First-principles data

| Formula | Symmetry | System | Theory | Bulk modulus B [GPa] | lab value |
|---|---|---|---|---|---|
| scandium gallium aluminum oxide ScGa2AlO6 | Cm | - | SevenNet-0 (machine-learned potential) | 155 | - |
| wurtzite AgBr | P63mc | - | GFN1-xTB (tight binding) | 37 | AgBr (Fm-3m): bulk modulus = 43.81 GPa (195 K) |
| CsCl-type NiGa | - | - | PBE | 148 | - |
| intermetallic CoCuAl | Imma | - | PET-OMat-S (machine-learned potential) | 136 | - |
| rock-salt SnSe | - | - | AM05 | 54 | SnSe (alpha-SnSe, GeS type, orthorhombic Pnma): bulk modulus = 31.1 GPa (synchrotron powder XRD in DAC) |
| InGa3Sb4 | P-4m2 | - | PET-MAD-S 1.6 (machine-learned potential) | 46 | - |
| Na2HfVO4 | P4/mmm | - | PET-OMat-S (machine-learned potential) | 151 | - |
| gallium phosphide GaP | F-43m | on the lattice of GaAs | PBE+D3(BJ) | 44 | unstrained GaP (F-43m): bulk modulus = 89.3 GPa |